Mn3PtNi2 in Pmma was studied in rSCAN, where its density of states N(E) averaged over approximately E_F ± 0.4 eV equals 0.346 states/eV per atom, its spin polarization near the Fermi level equals -11.54 % and its highest spin moment of any atom equals 3.882 Bohr magnetons.
Sc2TiIn in P4/mmm was studied in HSE06 (remark: without LO-TO splitting), where its highest phonon wavenumber at q = 0 (without LO–TO splitting) equals 245 cm-1.
Within PBEsol, PdPtCu2O4 in P2/m (-3% axial strain in the [001] direction) (remark: doubtful) is found to have a reflectance (589 nm) of 66.62 %, a RI at 589 nm of 1.185 and an extinction coefficient at 589 nm of 3.070.
Within PBEsol, YLa3O6 in R-3 is found to have an elastic stiffness c33 of 114.2 GPa, an elastic stiffness c44 of 45.33 GPa, a Poisson's ratio (Hill) of 0.279, an aggregate compressional wave velocity V_P of 5.356 km s⁻¹, a polycrystalline transverse sound velocity of 2.966 km s⁻¹ and a Debye temperature from elastic constants of 380.4 K.
In4Al3P6Sb in R3m (fixed In4Ga3P6Sb cell) was studied in r²SCAN, where its ⟨d_NN⟩ equals 2.473 Å and its average Al-site bond length (4 nearest neighbors) equals 2.495 Å.
Within optB88-vdW, Na2ScCrO4 in P2/m is found to have a net magnetization of 0.38 μB/atom.
Within r²SCAN, brannerite-type ZnV2O6 in C2/m (-3% equibiaxial strain in (010)) is found to have a unit-cell parameter a of 8.983 Å, a b-axis lattice constant of 3.572 Å, a c of 6.377 Å, a density of 4.609 g/cm³, a ⟨d_NN⟩ of 1.743 Å and a distance from oxygen to the closest atom in its first coordination shell of 1.664 Å. In experiments on ZnV2O6 (C2/m), a = 9.245, b = 3.528, c = 6.573 Å (powder XRD, on the paper's own axes). In experiments on unstrained ZnV2O6 (C2), the density is 4350 kg/m³.
Within r²SCAN, Ni2ZrTi in C2/m (at a pressure of 7.5 GPa) is found to have a density of states N(E) averaged over approximately E_F ± 0.2 eV of 0.519 states/eV per atom.